Simulation summary

Crystal, Symmetry, Case, Theory, Remark, Result, experiment
HfCu₂Ba₂S₅, "C2/m, monoclinic", -, GGA-PBEsol, without LO-TO splitting, ω_max(Γ) 342 1/cm, -
Pt₂RuTiSi₅, "P3m1, trigonal", "+1.5% uniaxial strain along [0001], other dimensions held", r²SCAN, -, mean NN distance 2.473 Å; minimum distance from Pt to its nearest neighbors 2.489 Å; maximum distance from Pt to its first-shell neighbors 2.641 Å, -
Cr₂CaS₄, "P2/m, monoclinic", spins parallel, AM05, -, V/N 19.2 Å³ per atom, -
NiFr₂H₄, "I4/mmm, tetragonal", on the lattice of Fr2PtH4, M06-SX, -, theoretical minimum direct energy gap 2.921 eV, -
Sc₆TeSSe, "Cm, monoclinic", -, r²SCAN, -, V/N 21.4 Å³ per atom, -
W2S3Se, Cm, -1.2% biaxial strain in the (100) plane, GFN1-xTB (tight binding), doubtful: it relaxed to a cell whose proportions differ from the given one's by over 8%, V/N 17.0 Å³ per atom, -
RuAsSe, P21, -, PET-OMat-S (machine-learned potential), -, V/N 18.1 Å³ per atom, -
Ag2SnS2Te, Cmc21, "+1.5% uniaxial strain along [100], other dimensions held", AM05, -, energy difference ΔE with respect to the unstrained lattice 1.304 meV/atom; axial stress under uniaxial loading (tensile positive) 1.016 GPa, -
Nb₂Ta₂CN, "P3m1, trigonal", -, HSE, -, density of states N(E) averaged over approximately EF ± 0.2 eV 0.309 states/eV per atom, -
RuOCl₂, "Immm, orthorhombic", at 4 GPa, vdW-DF-cx, -, density of states N(E) averaged over approximately EF ± 0.2 eV 0.244 states/eV per atom; Fermi-surface average of vF 7.182 10⁵ m/s, -
6H-SiC, P63mc, +2.25% shear strain between [1-100] and [11-20], GFN1-xTB (tight binding), -, electron effective mass 0.61 m₀, "unstrained SiC (6H, P63mc): electron mass 0.69 m_e"
Re3Ir, Pm-3m, -, SevenNet-0 (machine-learned potential), -, V/N 15.0 Å³ per atom, -
ordered LuAs₀.₁₂₅P₀.₃₇₅Sb₀.₅, "I4/mmm, tetragonal", -, GGA-PBEsol, -, V/N 24.0 Å³ per atom, -
VCa₂O₄, "Pbam, orthorhombic", no spin, DFT-LDA, doubtful: it includes the strain energy of another functional's geometry, energy difference E − EFM (reference initialized as FM) 172.7 meV per V atom, -
WNbTa₂Se₈, "Pmm2, orthorhombic", -, TM, -, density of states N(E) averaged over approximately EF ± 0.4 eV 0.568 states/eV per atom, -
Al6N5As, R3, -, HSE, -, theoretical bandgap 3.24 eV, -
PbCdNa₂, "Cmcm, orthorhombic", -, PET-MAD-S 1.6 (machine-learned potential), without LO-TO splitting, ω_max(Γ) 176 1/cm, -
tetragonal perovskite TiBaO₃, -, +1.2% uniaxial strain along [110], GGA-PBEsol, -, V/N 12.7 Å³ per atom, unstrained TiBaO3 (P4mm): volume 12.86 Å³/atom (diffraction)
CrZr₄CN₄, "Imm2, orthorhombic", -, GGA-PBEsol, -, E_f -1.48 eV/atom, -
GaCo₅C₂, "Immm, orthorhombic", -0.5% biaxial strain in the (001) plane, PBEsol+DMFT, -, theoretical bandgap 0.00 eV, -
Al₂CoPt₂, "I4/mmm, tetragonal", -, optB86b-vdW, doubtful: it includes the strain energy of another functional's geometry, E_f -0.55 eV/atom, -
Mg₂GeS₄, "P3̄m1, trigonal", -, GGA-PBEsol, -, theoretical bandgap 1.66 eV, -
GaAl₂P₂As, "I4mm, tetragonal", -, GFN1-xTB (tight binding), -, G_VRH 34.07 GPa; Young's modulus (Voigt–Reuss–Hill average) 90.01 GPa; C11 125.0 GPa; C12 74.90 GPa; C13 49.00 GPa; C33 158.0 GPa, -
Sn3SiO8, I-42m, on the lattice of Zr3SiO8, HSE, -, mean NN distance 1.882 Å; mean first-shell distance ⟨R⟩ for the Sn site 2.106 Å, -
W₈Ta₂Hf, "C2/m, monoclinic", +1.5% uniaxial strain along [001], HSEsol, -, density of states N(E) averaged over approximately EF ± 0.4 eV 0.405 states/eV per atom; energy difference ΔE with respect to the unstrained lattice 3.421 meV/atom; axial stress under uniaxial loading (tensile positive) 4.543 GPa, -
In₃Au₁₂Fe, "P4/mmm, tetragonal", -, GGA-PBEsol, -, E_f -0.04 eV/atom, -
Au₃NiHf₈, "P4/mmm, tetragonal", -, HSE, doubtful: it includes the strain energy of another functional's geometry, E_f -0.41 eV/atom, -
B19 IrW, "Pmma, orthorhombic", +1.2% uniaxial strain along [001], r²SCAN, doubtful, Fermi-surface average of vF 5.504 10⁵ m/s, -
Sr2CuO2Cl2, I4/mmm, -, rev-vdW-DF2, -, V/N 17.6 Å³ per atom, volume 17.63 Å³/atom (diffraction)
SnVTa₂Se₈, "P3m1, trigonal", -2% uniaxial strain along [11-20], r2SCAN+rVV10, -, total magnetic moment per atom 0.10 Bohr magnetons per atom, -
W₇Hf₂, "P3̄m1, trigonal", -2% biaxial strain in the (0001) plane, PET-OMAD-S (machine-learned potential), -, energy difference ΔE with respect to the unstrained lattice 14.12 meV/atom; mean biaxial stress (tension positive) -6.880 GPa, -
Hf₄Se, "Pm3̄m, cubic", -, DFT-LDA, -, density of states N(E) averaged over approximately EF ± 0.2 eV 0.758 states/eV per atom, -